Simulation summary

We ran DFT-r2SCAN on AgCsO in I4/mmm (at the lattice parameters of RbAgO) and found that its computed lowest direct bandgap is 1.659 eV.

When a sheet of In2GaSe3 is calculated with HSE06@PBE, the computed lowest direct bandgap is 2.565 eV.

As measured, FeNbO4 (P2/c) has a volume of 10.82 Å³/atom (diffraction). When FeNbO₄ in Cmmm (↑↓↑↓ spin stacking of (010) planes) is calculated with DFT-PBEsol, the atomic volume is 11 Å³ per atom.

When CrSi2-type Ge₂Ta (+3% [0001] uniaxial strain, lateral dimensions fixed) is calculated with DFT-PBEsol, the average DOS within approximately ±0.2 eV of the Fermi level is 0.424 states/eV per atom and the axial stress under uniaxial loading (tensile positive) is 11.29 GPa.

When Cr3ZnN in Pm-3m is calculated with DFT-r2SCAN (remark: doubtful: a missing or small moment may come from starting with too little spin, or none), the atomic volume is 11 Å³ per atom.

We ran DFT-PBEsol on Cd₄HgSe₂Te₃ in Imm2 (+1% isotropic strain within the (100) plane) and found that its longest center-to-vertex distance in the Hg coordination polyhedron is 2.815 Å and its out-of-plane strain normal to (100) is -0.940 %.

When VTaSi4 in Amm2 is calculated with SevenNet-l3i5 (machine-learned potential), the softest optical mode frequency at q = 0 (negative if unstable) is 74.92 cm^-1.

When CoNiRu₂ in R3̄m is calculated with DFT-PBEsol, the total magnetic moment per atom is 0.2 μB/atom.

When 2H-CuO₂Sc (-0.8% isotropic strain within the (0001) plane) is calculated with DFT-PBE, the softest optical mode frequency at q = 0 (negative if unstable) is 53.92 cm^-1 and the average ε_∞ is 5.894.

When NbO₄Ru in Cmmm (+0.8% isotropic strain within the (100) plane) is calculated with DFT-PBEsol, the average DOS within approximately ±0.2 eV of the Fermi level is 0.666 states/eV per atom, the electron spin polarization in an energy window around E_F is -12.94 %, the maximum atom-resolved spin moment is 0.196 μB, the strain energy per atom is 2.324 meV/atom and the average in-plane normal stress (+ tensile, − compressive) is 4.388 GPa.

We ran DFT-PBE on CSiTaV in R3m and found that its ΔE_f is -0.4 eV/atom.

In the lab, BrK (Fm-3m) shows a formation enthalpy of -394 kJ/mol (298 K). We ran DFT (LDA) on BrK in Pm3̄m and found that its ΔE_f is -2.1 eV/atom.

When Ge₃O₈Si in Immm is calculated with rigid-ion Morse (force field), the atomic volume is 9 Å³ per atom.

We ran GFN1-xTB (tight binding) on HfN₆Ti₅ in P2/m and found that its softest optical mode frequency at q = 0 (negative if unstable) is 109.6 cm^-1.

When Cr₂N₄TiZr in Pmm2 is calculated with MACE-MPA-0 (machine-learned potential), the softest optical mode frequency at q = 0 (negative if unstable) is 71.97 cm^-1.

We ran DFT-PBE on ZrW2TiSi4 in Pm (+0.75% biaxial strain in the (001) plane) and found that its a-axis lattice constant is 4.962 Å, its b-axis length is 4.012 Å, its c is 6.163 Å, its volumetric mass density is 8.381 g/cm³, its mean nearest-neighbour (NN) spacing is 2.547 Å and its minimum first-shell coordination distance d_min of W is 2.587 Å.

When CoGeNiSi in Pm is calculated with DFT-PBEsol, the ΔE_f is -0.5 eV/atom.

When a sheet of ZnGeCl6 is calculated with DFT-PBE, the conduction band minimum below the vacuum level is 5.2 eV.

When O₁₀Sn₃Ti₂ in P4₂/mnm is calculated with rigid-ion Morse (force field), the Debye temperature (elastic) is 667.9 K.

When CdO₂Sn in P4/nmm (under an applied pressure of 1.5 GPa) is calculated with DFT (LDA), the computed lowest direct bandgap is 1.227 eV.

We ran PBE+D3(BJ) on Re₂S₃Te in P3m1 and found that its average DOS within approximately ±0.2 eV of the Fermi level is 0.685 states/eV per atom, its electron spin polarization in an energy window around E_F is 19.58 % and its maximum atom-resolved spin moment is 0.470 μB.

When HfPtS₄ in P3m1 is calculated with r2SCAN+D3(BJ), the computed lowest direct bandgap is 1.742 eV.

We ran DFT-PBEsol on NaLaTa2O6 in P4/mmm (+2% biaxial strain in the (110) plane) and found that its a-axis lattice constant is 4.005 Å, its c is 8.129 Å, its volumetric mass density is 7.900 g/cm³, its mean nearest-neighbour (NN) spacing is 2.165 Å, its minimum first-shell coordination distance d_min of Na is 2.775 Å and its longest center-to-vertex distance in the Na coordination polyhedron is 2.937 Å.

In experiments on Cu2NiSn (alloy, Fm-3m), the formation enthalpy is -56.39 kJ/mol (298 K, tin solution drop calorimetry). When L21 Cu₂NiSn is calculated with DFT (LDA), the ΔE_f is 0.1 eV/atom.